When B2 RuGa in Pm-3m is calculated with GGA-PBEsol, the V/N is 13.4 Å³ per atom. As measured, it has a volume of 13.64 Å³/atom (diffraction). We ran RPBE on B2 HoRh and found that its V/N is 20.4 Å³ per atom. In experiments on it, the volume is 19.26 Å³/atom (diffraction). When Na2MnGe2Se6 in I4/mcm is calculated with BLYP, the V/N is 30.4 Å³ per atom. Measurements on it find a volume of 26.19 Å³/atom (153 K, diffraction). We ran MS2 on UO in Fm-3m and found that its V/N is 13.9 Å³ per atom. In the lab, UO (Fm-3m) shows a volume of 14.89 Å³/atom (diffraction). We ran vdW-DF-cx on YAB (YAl3(BO3)4) in R32 and found that its V/N is 9.1 Å³ per atom. Experiment gives YAl3(BO3)4 (R32) a volume of 9.03 Å³/atom (diffraction). When cubic Ni2NbAl in Fm-3m is calculated with GGA-PBE, the V/N is 13.5 Å³ per atom. We ran r²SCAN+D3 on monoclinic CuO in C2/c and found that its V/N is 10.6 Å³ per atom. As measured, it has a volume of 10.13 Å³/atom (diffraction). When Li2TiGeO5 in P4/nmm is calculated with HSE06+D3, the V/N is 10.4 Å³ per atom. We ran RPBE on inverse Heusler Fe2CoSi in F-43m and found that its V/N is 11.2 Å³ per atom. We ran RPBE on Na2IrO3 in C2/m and found that its V/N is 12.2 Å³ per atom. We ran PBE0 on SrGa2S4 in Fddd and found that its V/N is 23.8 Å³ per atom. When spinel CoCr2O4 in Fd-3m is calculated with GGA-PBEsol, the V/N is 9.9 Å³ per atom. When CoCr2O4 (Fd-3m) is measured, the volume is 10.34 Å³/atom (diffraction).